Within r2SCAN+rVV10+SOC, barium carbide (BaC2) (C2/c) is found to have a volume of 23.0 Å³ per atom.
Within DFT-r2SCAN, RuCoAl2 (P4/mmm) is found to have a volume of 12.4 Å³ per atom.
Ti2V2Cr (Fmmm) was studied in MACE-MPA-0 (machine-learned potential), where its volume equals 14.2 Å³ per atom.
Ca2Pt2In (C2/c) was studied in BEEF-vdW, where its volume equals 23.7 Å³ per atom.
Zr2TiPt4Si4 (Immm) was studied in DFT-r2SCAN, where its volume equals 16.0 Å³ per atom.
Within PET-MAD-S 1.6 (machine-learned potential), MgCd2Zn2S5 (Cm) is found to have a volume of 22.3 Å³ per atom.
Within PET-OMAD-S (machine-learned potential), K2CaSn2S4 (C2/m) is found to have a volume of 30.1 Å³ per atom.
Within DFT-HSE06, alpha-TeVO4 is found to have a volume of 12.8 Å³ per atom. Experiment gives TeVO4 (P21/c) a volume of 13.41 Å³/atom (diffraction).
Fe5Pt4Pd (P2/m) was studied in PET-OMat-S (machine-learned potential), where its volume equals 13.0 Å³ per atom.
Within SevenNet-l3i5 (machine-learned potential), Hg3Zn2Te5 (C2) is found to have a volume of 33.8 Å³ per atom.
Within PET-OMat-S (machine-learned potential), CuAgZnZrSe4 (C2) is found to have a volume of 25.2 Å³ per atom.
AgBi3Te4 (I4/mmm) was studied in DFT-HSE06, where its volume equals 31.6 Å³ per atom.
NaLiTa2Te4 (C2/m) was studied in DFT-r2SCAN, where its volume equals 24.0 Å³ per atom.
YbPd3Pt2 (Cmmm) was studied in DFT-r2SCAN, where its volume equals 17.7 Å³ per atom.
Within r2SCAN+D3(BJ), W2Re2MoS6Se4 (Cm) is found to have a volume of 18.9 Å³ per atom.
Within DFT-PBEsol, AuSnSb (F-43m) is found to have a volume of 25.4 Å³ per atom.